Y3Co2 (Pnnm): theory against experiment

### Volume
| source | value | notes |
|---|---|---|
| PBE | 22.36 Å³/atom | calculated |
| r²SCAN+rVV10 | 22.84 Å³/atom | calculated |
| r²SCAN | 23.2 Å³/atom | calculated |
| expt. | 22.86 Å³/atom | diffraction |

### Density
| source | value | notes |
|---|---|---|
| r²SCAN+rVV10 | 5.59 g/cm³ | calculated |
| r²SCAN | 5.5 g/cm³ | calculated |
| PBE | 5.71 g/cm³ | calculated |
| expt. | 5.58 g/cm³ | single crystal, X-ray density, X-ray diffraction |